DFT results

1. Fe2 Nb9 Ru1 (C2/m, #12), +1% biaxial strain in the (001) plane: SevenNet-0 (machine-learned potential) (remark: without LO-TO splitting) highest Γ-point phonon frequency 187 1/cm
2. K3ZnF6 (P-1), +1.5% biaxial strain in the (001) plane: PBEsol (remark: without LO-TO splitting) highest Γ-point phonon frequency 437 1/cm
3. Cu1 Ni2 Ta1 (I4/mmm, #139): MACE-MPA-0 (machine-learned potential) (remark: without LO-TO splitting) highest Γ-point phonon frequency 211 1/cm
4. F1 H4 Li5 (C2/m, #12): SevenNet-l3i5 (machine-learned potential) (remark: without LO-TO splitting) highest Γ-point phonon frequency 1139 1/cm
5. As1 Br6 Li2 Tl1 (R-3, #148): GAM (remark: without LO-TO splitting) highest Γ-point phonon frequency 244 1/cm
6. ZrAuCuAl (F-43m): HSE06 (remark: without LO-TO splitting) highest Γ-point phonon frequency 228 1/cm
7. zircon-type scandium orthovanadate: HISS (remark: without LO-TO splitting) highest Γ-point phonon frequency 996 1/cm; vs expt.: highest zone-centre phonon 914.2 cm⁻¹ (powder, Raman)
8. Al1 Ga1 Te3 (Cc, #9), -1% biaxial strain in the (100) plane: HSE12s (remark: without LO-TO splitting) highest Γ-point phonon frequency 349 1/cm
9. Se1 Ta1 Te3 Zr1 (P3m1, #156), -0.5% biaxial strain in the (0001) plane: r2SCAN+D3(BJ) (remark: without LO-TO splitting) highest Γ-point phonon frequency 259 1/cm
10. Li2AgBiF6 (R3): PET-MAD-S 1.6+D3(BJ) (machine-learned potential) (remark: without LO-TO splitting) highest Γ-point phonon frequency 457 1/cm
11. manganese monophosphide (Cmcm, #63): SevenNet-l3i5 (machine-learned potential) (remark: doubtful: it relaxed to a cell whose proportions differ from the given one's by over 8%; without LO-TO splitting) highest Γ-point phonon frequency 325 1/cm
12. GaAlO2 (R-3m), +1.2% uniaxial strain along [1-100]: PBEsol (remark: without LO-TO splitting) highest Γ-point phonon frequency 693 1/cm
13. Ba2Zn4Bi3P (C222): r²SCAN (remark: without LO-TO splitting) highest Γ-point phonon frequency 199 1/cm
14. ordered Mg0.75Cd0.25Te (P-43m, #215): PBEsol (remark: without LO-TO splitting) highest Γ-point phonon frequency 266 1/cm
15. half-Heusler ZrCoAs, +1.2% biaxial strain in the (001) plane: r²SCAN (remark: without LO-TO splitting) highest Γ-point phonon frequency 251 1/cm
16. Mg1 Se3 Te1 Zn3 (Pmm2, #25), on the lattice of CdZn3Se3Te: PET-OMAD-S (machine-learned potential) (remark: without LO-TO splitting) highest Γ-point phonon frequency 303 1/cm
17. Br6 In1 Rb1 (P1, #1): PBEsol (remark: without LO-TO splitting) highest Γ-point phonon frequency 237 1/cm
18. Cd3HgSTe3 (P3m1), -0.5% uniaxial strain along [11-20]: PBEsol (remark: without LO-TO splitting) highest Γ-point phonon frequency 264 1/cm
19. As1 Cs1 P2 Zn4 (P4/mmm, #123): HSE06 (remark: without LO-TO splitting) highest Γ-point phonon frequency 310 1/cm
20. Li3 S1 Sb1 Se3 (Cm, #8): r²SCAN (remark: without LO-TO splitting) highest Γ-point phonon frequency 378 1/cm
21. Ta4Si3Ge (C2/m): PET-MAD-S 1.6 (machine-learned potential) (remark: without LO-TO splitting) highest Γ-point phonon frequency 420 1/cm
22. In1 Ti3 (P4/mmm, #123): PBEsol (remark: without LO-TO splitting) highest Γ-point phonon frequency 251 1/cm
23. MgBi2Te4 (R-3m): r2SCAN+D3(BJ) (remark: without LO-TO splitting) highest Γ-point phonon frequency 216 1/cm
24. Cu2 Ni1 (P-3m1, #164): CHGNet 0.3.0 (machine-learned potential) (remark: without LO-TO splitting) highest Γ-point phonon frequency 209 1/cm